First-principles data

We ran DFT (PBE) on CoFe in Cmmm (remark: doubtful: it includes the strain energy of another functional's geometry) and found that its ΔH_f is 0.01 eV per atom.

We ran PBE+D3 on As4SeS in P-3m1, #164 (remark: doubtful: it includes the strain energy of another functional's geometry) and found that its ΔH_f is -0.02 eV per atom.

When TaHg3 in Pm-3m is calculated with r2SCAN meta-GGA, the ΔH_f is 0.44 eV per atom.

We ran DFT (PBE) on Hf5C5O2 in C2/m, #12 and found that its ΔH_f is -1.27 eV per atom.

We ran DFT (PBEsol) on InAgB2C2 in P-3m1 and found that its ΔH_f is 0.38 eV per atom.

We ran r2SCAN meta-GGA on Ti4GaAl3 in Pmmm (remark: doubtful: it includes the strain energy of another functional's geometry) and found that its ΔH_f is -0.47 eV per atom.

When EuMg2Sb2 in P-3m1, #164 is calculated with DFT (PBE), the ΔH_f is -0.74 eV per atom.

We ran DFT (PBE) on VMoP2 in P-6m2 and found that its ΔH_f is -0.48 eV per atom.

We ran r2SCAN meta-GGA on Zr2Ir in I4/mcm, #140 and found that its ΔH_f is -0.76 eV per atom.

We ran PET-OMat-S (machine-learned potential) on SbGaN2 in P3m1, #156 and found that its ΔH_f is 0.20 eV per atom.

In experiments on GaSb (F-43m), the formation enthalpy is -41.9 kJ/mol, or -0.217 eV per atom. When GaSb in Fm-3m, #225 is calculated with PBE+D3(BJ) (remark: doubtful: it includes the strain energy of another functional's geometry), the ΔH_f is 0.02 eV per atom.

We ran DFT (PBEsol) on Mo4SSe5Te2 in P3m1, #156 (ordered P3m1 structure with 4% unlike-atom pairs) (remark: doubtful: it includes the strain energy of another functional's geometry) and found that its ΔH_f is -0.62 eV per atom.

When Al8C3Si3 in C2/m, #12 is calculated with r2SCAN meta-GGA (remark: doubtful: it includes the strain energy of another functional's geometry), the ΔH_f is 0.15 eV per atom.

We ran PBE+D3(BJ) on GaScCl6 in R3, #146 and found that its ΔH_f is -1.74 eV per atom.

We ran rSCAN on InY2AlN4 in P3m1 (P3m1 order with 10% unlike pairs) (remark: doubtful: it includes the strain energy of another functional's geometry) and found that its ΔH_f is -1.19 eV per atom.

We ran DFT-LDA on AgZnH2 in P4/mmm, #123 (remark: doubtful: it includes the strain energy of another functional's geometry) and found that its ΔH_f is 0.45 eV per atom.

We ran DFT (PBE) on La2CoAlO6 in P4/mmm and found that its ΔH_f is -2.76 eV per atom.

We ran r2SCAN meta-GGA on W3GeSi5 in Cm, #8 and found that its ΔH_f is -0.22 eV per atom.

We ran SevenNet-l3i5 (machine-learned potential) on Zr6AlSb in C2/m, #12 and found that its ΔH_f is -0.35 eV per atom.

When IrWO5 in Amm2, #38 is calculated with DFT (PBE) (remark: doubtful: it includes the strain energy of another functional's geometry), the ΔH_f is -1.35 eV per atom.

When Ni4SiGe3 in Pm, #6 is calculated with r2SCAN meta-GGA, the ΔH_f is -0.32 eV per atom.

We ran DFT (PBEsol) on TaMoN2 in P-3m1, #164 and found that its ΔH_f is -0.89 eV per atom.

We ran DFT-LDA on GaAl3O6 in R3, #146 (remark: doubtful: it includes the strain energy of another functional's geometry) and found that its ΔH_f is -3.09 eV per atom.

We ran MACE-MPA-0+D3(BJ) (machine-learned potential) on GaAl4P5 in Imm2, #44 and found that its ΔH_f is -0.55 eV per atom.

When PdNi2 in I4/mmm (spins ferromagnetic) is calculated with SCAN (remark: doubtful: it includes the strain energy of another functional's geometry), the ΔH_f is 0.04 eV per atom.

As measured, MgNb2O6 (Pbcn) has a formation enthalpy of -2576 kJ/mol (powder, DSC heat of reaction of MgO with Nb2O5). When MgNb2O6 in P21212, #18 is calculated with SevenNet-0+D3(BJ) (machine-learned potential), the ΔH_f is -2.66 eV per atom.

We ran MS2 on BaPbTi2O6 in Pmm2, #25 (remark: doubtful: it includes the strain energy of another functional's geometry) and found that its ΔH_f is -2.88 eV per atom.

When NaMgNdHg in F-43m, #216 is calculated with SevenNet-l3i5 (machine-learned potential) (remark: not the ground state), the ΔH_f is -0.14 eV per atom.

We ran DFT (PBEsol) on Nb4CrN5 in I4/mmm, #139 (remark: not the ground state) and found that its ΔH_f is -1.04 eV per atom.

We ran DFT (PBEsol) on GdScIr4 in F-43m, #216 and found that its ΔH_f is -0.74 eV per atom.

When Mg2FeGaO5 in Ima2, #46 is calculated with PBE+U, the ΔH_f is -2.38 eV per atom.

We ran DFT-LDA on Pb8SSe7 in Pmmm, #47 and found that its ΔH_f is -0.61 eV per atom.